When Li2Al2SeS3 (C2) is calculated with DFT (r2SCAN) (remark: doubtful), the hole effective mass (harmonic mean over directions) is 0.772 m₀.

We ran SCAN on a neutral V_Si center in GeSi₄O₁₀ (F222, No. 22) (30-atom host supercell) and found that its calculated largest Eg near the Fermi energy is 4.208 eV and its calculated HOMO-LUMO energy gap ΔEHL is 4.208 eV.

We ran DFT (LDA) on PtCoGe (P3m1, No. 156) (remark: doubtful: it includes the strain energy of another functional's geometry) and found that its formation energy from the elements is -0.20 eV atom⁻¹.

When a Rh₂NiGe(110) slab (Fm3̄m, No. 225) (t_film = 8.3 Å) is calculated with DFT-PBEsol, the calculated electronic band gap is 0.00 eV.

When Y₃Rh₂AuIn₃ (P31m, No. 157) is calculated with TPSS, the density of states N(E) averaged over approximately EF ± 0.4 eV is 0.634 states/eV per atom.

We ran rev-vdW-DF2 on Te substituting for As (site 1 of 5) in In5GaAs5Sb (Cm) (1 in 15) (remark: doubtful: it includes the strain energy of another functional's geometry) and found that its energy of substitution is 0.06 eV.

We ran TASK on a freestanding sheet of W₂SeTe₃ (P2₁/m, No. 11) (1 monolayer) (remark: doubtful) and found that its valence band maximum below the vacuum level is 4.84 eV.

When a Si₃Ge₂Sn(100) slab (I4̄m2, No. 119) (d_slab = 6.0 Å, hydrogen termination) is calculated with MACE-MPA-0 (machine-learned potential), the excess energy per unit surface area vs. the bulk and free H₂ molecules is 0.143 J/m².

We ran MS0 on a Mg₂Au₂Ag₃(100) slab (C2/m, No. 12) (t_film = 13.2 Å) and found that its work function φ is 3.63 eV.

When a (100)-oriented film of Ni₃Ge (around 9 angstroms thick, outermost nickel swapped out for copper) is calculated with DFT-PBEsol, the average distance from each atom to its closest neighbor is 2.457 Å, the separation of the outermost nuclei along the surface normal is 7.396 Å and the nearest-neighbor distance between a substituted site and the rest of the film is 2.474 Å.

We ran DFT (r2SCAN) on L12 AuCu₃ (Pm3̄m, No. 221) and found that its atomic volume is 13.0 Å^3/atom. Experimentally, it has a volume of 13.08 Å³/atom (diffraction).

We ran PBEsol+U+D3 on a Sr₂CuO₂Br(112̄0) slab (R3̄m, No. 166) (t_film = 6.0 Å) and found that its valence band maximum below the vacuum level is 3.19 eV.

When a neutral V_O center in Sc₃InO (Pm3̄m, No. 221) (35-atom host supercell) is calculated with HSE12s, the density of states N(E) averaged over approximately EF ± 0.4 eV is 0.672 states/eV per atom.

When the (110) surface of MgPtAgGa (F-43m) (6.7 Å film) is calculated with DFT (r2SCAN), the calculated electronic band gap is 0.00 eV.

When SnB2O3F2 (P31m) is calculated with optB86b-vdW, the calculated minimum vertical band gap is 4.766 eV.

When a neutral V_Mg center (site 1 of 2) in Mg₂La (P6₃/mmc, No. 194) (La-rich limit, 36-atom supercell) is calculated with rev-vdW-DF2 (remark: doubtful: it includes the strain energy of another functional's geometry), the E_form is 1.15 eV.

When a Ba₂H₃I(112̄0) slab (P3̄m1, No. 164) (t_film = 4.4 Å) is calculated with DFT-PBEsol, the electron affinity (EA) is 1.43 eV.

When Hf₆ReW₂Pt₃ (Cmmm, No. 65) is calculated with DFT (r2SCAN), the bulk modulus is 196 GPa.

We ran r2SCAN-L on a neutral V_Rb center (next to 6 O and 3 Pt) in Rb₂PdPtO₄ (Pm, No. 6) (32-atom host supercell) (remark: doubtful: the average over energy may be far from the value at the Fermi level itself, and can even change the other way) and found that its density of states N(E) averaged over approximately EF ± 0.4 eV is 0.777 states/eV per atom.

When a neutral Al_In center (site 2 of 2) in In₃Ga₃Al₂P₈ (Pmm2, No. 25) (pure-element reservoirs, 64-atom supercell) is calculated with DFT (r2SCAN), the E_form is -0.87 eV.

We ran MACE-MPA-0 (machine-learned potential) on V₂Mn₃Al (P4/mmm, No. 123) and found that its G_VRH is 104.4 GPa, its aggregate Young's modulus Y (VRH) is 267.5 GPa, its stiffness matrix element C11 is 373.0 GPa, its stiffness matrix element C12 is 129.8 GPa, its stiffness matrix element C13 is 113.5 GPa and its stiffness matrix element C33 is 376.4 GPa.

When lutetium oxysulphide (P3̄m1, No. 164) is calculated with PBE0, the calculated largest Eg near the Fermi energy is 4.891 eV and the calculated HOMO-LUMO energy gap ΔEHL is 4.891 eV. In the lab, it shows a band gap of 4.48 eV (powder, diffuse reflectance).

We ran r2SCAN+SOC on a freestanding sheet of WMo₄Se₁₀ (Cm, No. 8) (2 monolayers) and found that its hole effective mass (harmonic mean over directions) is 1.276 m₀.

We ran DFT-PBEsol on TiMoGe4 (Pmn21) and found that its atomic volume is 15.9 Å^3/atom.

We ran DFT (LDA) on Ag₆SiSO₈ (I4₁/amd, No. 141) (remark: doubtful: it includes the strain energy of another functional's geometry) and found that its formation energy from the elements is -1.18 eV atom⁻¹.

When a neutral V_P center (4-fold site) in Ca₂ScPt₇P₃ (I4̄m2, No. 119) (pure-element reservoirs, 26-atom supercell) is calculated with optB86b-vdW (remark: doubtful: it includes the strain energy of another functional's geometry), the E_form is 3.00 eV.

When a W_Hf center in ScHf₂B₆ (P3̄1m, No. 162) (1 out of 12) is calculated with OFR2 (remark: doubtful: it includes the strain energy of another functional's geometry), the energy of substitution is 1.60 eV.

We ran DFT (r2SCAN) on Sb substituting for Cd in CdZn4SeTe4 (Cm) (1 in 5) and found that its calculated largest Eg near the Fermi energy is 0.838 eV and its calculated HOMO-LUMO energy gap ΔEHL is 0.662 eV.

We ran DFT (r2SCAN) on a neutral V_Zn center (next to 4 Au, 4 Ca and 3 Zn) in Ca₃Au₄Zn₇ (P1̄, No. 2) (28-atom host supercell) and found that its mean radial shift ⟨Δr⟩ of the defect's first neighbours (negative if inward) is -0.013 Å and its maximum change in position of a host atom is 0.240 Å.

When Y₄Au₂MgGa (C2/m, No. 12) is calculated with DFT (r2SCAN), the density of states N(E) averaged over approximately EF ± 0.4 eV is 0.762 states/eV per atom.

When CsRbMgMnF₆ (Pmmm, No. 47) is calculated with SevenNet-0+D3(BJ) (machine-learned potential), the G_VRH is 31.79 GPa, the aggregate Young's modulus Y (VRH) is 81.17 GPa, the highest Γ-point phonon frequency of the simulation cell is 400.5 cm⁻¹, the E_mix (ref. Rb₂MgMnF₆ and Cs₂MgMnF₆, both P4/mmm) is 0.779 meV/atom, the VRH Poisson's ratio is 0.277 and the speed of sound (longitudinal, polycrystalline) is 4.801 km/s.

We ran hybrid DFT (HSE06) on a Pb_In center (site 2 of 2) in YSc₂In₃Te₆ (C2/m, No. 12) (1 out of 9) and found that its calculated HOMO-LUMO energy gap ΔEHL is 0.000 eV.